DFT results

ScAlO3 (scandium aluminum oxide) (#155), uniaxial [0001] strain of +1%; PBEsol; mean transverse normal strain: -0.236 %
MnFePtPd (Pmmm), on the lattice of MnFePtNi; PBE; net magnetization: 1.81 μB/atom
Ga2InNAs2 (#156); PBE (remark: without LO-TO splitting); highest phonon wavenumber at q = 0 (without LO–TO splitting): 543 cm-1
PdSn4 (Ccce); PBEsol (remark: doubtful); average DOS within approximately ±0.2 eV of the Fermi level: 0.338 states/eV per atom
rock-salt LiH; PBE (remark: without LO-TO splitting); highest phonon wavenumber at q = 0 (without LO–TO splitting): 592 cm-1 [experiment: highest zone-centre phonon = 592 cm⁻¹ (zone-centre TO phonon)]
BiSb3Se3Te3 (#160), +1.6% isotropic strain within the (001) plane; MACE-MPA-0+D3(BJ) (machine-learned potential); V/N: 29.7 Å³ per atom
Ca2MnFeSi2 (calcium manganese iron silicide) (#115); SevenNet-0 (machine-learned potential) (remark: without LO-TO splitting); highest phonon wavenumber at q = 0 (without LO–TO splitting): 364 cm-1
Zr4GeO10 (#71); r2SCAN+D3(BJ)-ATM (remark: doubtful); effective mass of electrons: 1.12 mₑ
FeLiP2O7 (#4), uniaxial [001] strain of -2%; PBE (remark: not the ground state; doubtful); direction-averaged hole mass mh (harmonic mean): 1.743 mₑ
LuAlGa2O6 (Cm); MACE-MPA-0 (machine-learned potential) (remark: doubtful); V/N: 11.7 Å³ per atom
TaNiSi (F-43m); PBEsol (remark: without LO-TO splitting); highest phonon wavenumber at q = 0 (without LO–TO splitting): 310 cm-1
YSc2Ga3N6 (yttrium scandium gallium nitride) (#156); PBEsol; formation enthalpy: -1.03 eV per atom